Simulation summary

r2SCAN run on Sc6TeO12 [R-3, no. 148] finished: mean atomic volume = 11 Å³ per atom
r2SCAN run on AgKF2 [P6_3/mmc, no. 194] finished: mean atomic volume = 16 Å³ per atom
HSE06 run on diiron trioxide [Imm2, no. 44] finished: mean atomic volume = 16 Å³ per atom [measured: Fe2O3 (R-3c): volume 10.06 Å³/atom (diffraction)]
r2SCAN run on SnV2Br6 [P2/m] finished: mean atomic volume = 31 Å³ per atom
r2SCAN+rVV10 run on CrB2O6 [P2_1, no. 4] finished: mean atomic volume = 11 Å³ per atom
r2SCANh run on scheelite-type barium molybdate(VI) [I4_1/a, no. 88] finished: mean atomic volume = 17 Å³ per atom [measured: volume 16.67 Å³/atom (298 K, diffraction)]
r2SCAN run on ZrBaP2 [R-3m, no. 166] finished: mean atomic volume = 25 Å³ per atom
r2SCAN run on Lu3Ba4NaH6O6 [R-3, no. 148] finished: mean atomic volume = 16 Å³ per atom
r2SCAN run on Al2Zn2Se5 [C2, no. 5] finished: mean atomic volume = 24 Å³ per atom
r2SCAN+rVV10 run on CuNdLi2OSeS [P4/nmm, no. 129] finished: mean atomic volume = 16 Å³ per atom
r2SCAN run on Cd4Te3Se [I-42m] finished: mean atomic volume = 34 Å³ per atom
rev-vdW-DF2 run on Ta2Se [P4/nmm] finished: mean atomic volume = 19 Å³ per atom [measured: volume 18.67 Å³/atom (diffraction)]
r2SCAN+U+rVV10 run on VTi15La15SrTl16O64 [P4mm, no. 99] finished: mean atomic volume = 15 Å³ per atom
r2SCAN+rVV10 run on Li4Hg29Mn2Se32 [Cm] finished: mean atomic volume = 28 Å³ per atom
r2SCANh run on AlThBaP3 [Pnma, no. 62] finished: mean atomic volume = 25 Å³ per atom
r2SCAN run on Ni3Sn8 [P4/mmm] finished: mean atomic volume = 22 Å³ per atom